Calculated properties

When AuAg3Ti3 in Cmmm ((010) in-plane biaxial strain of -1.6%) is calculated with DFT-r2SCAN, the DOS near EF (about ±0.4 eV) is 0.511 states/eV per atom, the spin polarisation of the electronic states near the Fermi level is 9.34 %, the largest single-site spin moment (m_max) is 0.824 μB and the mean in-plane stress (negative in compression) is -2.187 GPa.

We ran DD-r²SCANH on C10H6Tl2F4N4 in C2/m (at 3 GPa) and found that its theoretical Eg (direct) is 3.828 eV.

We ran DFT-PBEsol on WPbCu6Se8 in F-43m and found that its formation energy is -0.24 eV per atom.

We ran PBEsol+U on MnCdTe2 in R3m (remark: not the ground state) and found that its net magnetization is 1.25 μB/atom.

When Pb2HgSr4 in R-3m is calculated with WC (remark: doubtful: the gap is so narrow that the bands may be crossed or inverted), the theoretical Eg (direct) is 0.242 eV.

When BiLuBa2O6 in R-3 is calculated with DFT-r2SCAN, the formation energy is -2.71 eV per atom.

We ran DFT-HSE06 on NiCoFe in Pnma and found that its DOS near EF (about ±0.4 eV) is 0.284 states/eV per atom, its spin polarisation of the electronic states near the Fermi level is -23.37 % and its largest single-site spin moment (m_max) is 3.398 μB.

We ran DFT-r2SCAN on ZnRu3Ta8 in P4/mmm (P = 12 GPa) and found that its a-axis length is 3.167 angstrom, its lattice parameter c is 18.82 angstrom, its calculated density is 15.98 g cm⁻³, its mean nearest-neighbour distance is 2.710 angstrom, its minimum first-shell distance around Ta is 2.673 angstrom and its distance from tantalum to the furthest atom in its first coordination sphere is 3.210 angstrom.

When Pt7Co6Fe in C2/m ((001) in-plane biaxial strain of +2%) is calculated with DFT-PBEsol, the net magnetization is 1.19 μB/atom.

We ran DFT-PBEsol on Ruddlesden-Popper strontium orthotitanate and found that its theoretical energy gap is 1.97 eV. In the lab, Sr2TiO4 (I4/mmm) shows a band gap of 3.25 eV (powder, photoelectrochemical photocurrent spectrum).

We ran DFT-PBEsol on manganese diboride (MnB2) in P6/mmm (remark: not the ground state) and found that its net magnetization is 0.58 μB/atom. Experiment gives it a saturation moment per atom of 0.0833 μB (AlB2 type, bulk magnetic measurements).

We ran MS2 on diamond cubic tin and found that its volume is 34.7 Å^3/atom. Experiment gives it a volume of 34.19 Å³/atom (diffraction).

When CuRh4Sr2Sb3 in P-4m2 is calculated with SevenNet-l3i5 (machine-learned potential), the incompressibility is 92 GPa.

We ran DFT (LDA) on InWCa2O6 in Fm-3m (same cell size and shape as Ba2WInO6) (remark: doubtful: the average over energy may be far from the value at the Fermi level itself, and can even change the other way) and found that its DOS near EF (about ±0.2 eV) is 0.732 states/eV per atom.

We ran DFT-r2SCAN on Pd2Fe7 in P-3m1 (same cell size and shape as Fe7Co2) and found that its net magnetization is 2.30 μB/atom.

We ran r²SCAN+D3(BJ) on WV2S2Se4 in Cm and found that its calculated density is 6.455 g cm⁻³, its mean nearest-neighbour distance is 2.412 angstrom, its a-axis length is 15.60 angstrom, its cell parameter along the b axis is 3.262 angstrom, its lattice parameter c is 7.245 angstrom and its β angle of the conventional unit cell is 111.7 degrees.

When SnKAs in P63mc (same cell size and shape as KSnSb) is calculated with rSCAN, the average electron effective mass is 0.25 m_e.

When NbW2Se6 in Cm is calculated with optB88-vdW, the DOS near EF (about ±0.2 eV) is 0.417 states/eV per atom.

We ran HSE03 on PdCoV6 in Pm-3 and found that its theoretical energy gap is 0.00 eV.

We ran DFT-PBEsol on CoPdNi in Imm2 (-1.6% biaxial strain in the (001) plane) and found that its net magnetization is 0.93 μB/atom.

When MoN in Pm-3m is calculated with SevenNet-0 (machine-learned potential), the incompressibility is 261 GPa. In the lab, MoN (δ, hexagonal) shows a bulk modulus of 345 GPa.

When BiOF in R-3m (at 3 GPa) is calculated with HSE06+BSE, the Eb (lowest direct exciton) is 0.389 eV and the refractive index n at 589 nm with electron-hole interaction is 2.328. Experimentally, BiOF (zavaritskite, P4/nmm) at ambient pressure has a refractive index of 2.213 (at 589 nm).

When cubic NbSrO3 ((111) in-plane biaxial strain of +1.6%) is calculated with CHGNet 0.3.0 (machine-learned potential), the E_strain is 3.293 meV atom⁻¹ and the mean in-plane stress (negative in compression) is 2.421 GPa.

When MnCeOTe2 in C2/m is calculated with DFT-PBEsol, the formation energy is -1.46 eV per atom.